DFT results

crystal; symmetry; case; method; remark; result; observed
AuCu3-type LaPd3; -; -; GGA-PBEsol; -; "a 4.157 Å; density 10.59 g/cm3; average nearest-neighbour interatomic distance 2.940 Å; minimum nearest-neighbour distance 2.940 Å"; a = 4.228 Å (diffraction)
TaNbP2; Imm2; Zr substituting for Ta, 1 in 9; MACE-MPA-0 (machine-learned potential); -; energy of substitution -0.66 eV; -
Ba1 Na1 P1; P-62m; -; PW91; -; calculated band gap 0.89 eV; -
zincblende zinc monoxide; -; (1 1 0) face, 8.0 Å film; r²SCAN; -; "average nearest-neighbour interatomic distance 1.921 Å; vertical distance between the film's topmost and bottommost nuclei 6.452 Å; minimum nearest-neighbour distance 1.857 Å"; -
Al2 As1 Ga2 P3; Pm; -; GGA-PBEsol; -; "density 3.591 g/cm3; average nearest-neighbour interatomic distance 2.369 Å; a 6.390 Å; lattice constant b 3.889 Å; c 6.722 Å; lattice parameter β (conventional cell) 90.04 °"; -
Mg1 O4 Sn3; I4mm; -; DFT-LDA; -; "average ε_∞ 6.920; mean long-wavelength refractive index 2.631"; -
Hf2Sn2S3Te5; Pm; -; SevenNet-0 (machine-learned potential); doubtful: it includes the strain energy of another functional's geometry; ΔE_f -0.67 eV atom⁻¹; -
N3 Nb2; P-3m1; (10-10) face, 10.4 Å film; rev-vdW-DF2; -; work function φ 3.74 eV; -
Hf2 S3 Se3 Ti1; Cm; nanosheet, 2 layers; HSEsol; -; calculated direct band gap 0.975 eV; -
Ag1 La1 Sb2; P4/nmm; (1 0 0) face, 8.8 Å film; PET-OMAD-S (machine-learned potential); -; surface energy 0.76 J/m²; -
Al1 In3 N4; P-43m; substitutional iron on the aluminum site (FeAl), 1 in 4; r2SCAN+rVV10; -; energy of substitution 3.30 eV; -
Bi2LaFeO6; R3; -; GGA-PBE; -; "density 7.602 g/cm3; average nearest-neighbour interatomic distance 2.168 Å; a 5.974 Å; c 15.03 Å; average distance from Fe to its 6 nearest neighbors 2.123 Å; average distance from La to its 6 nearest neighbors 2.431 Å"; -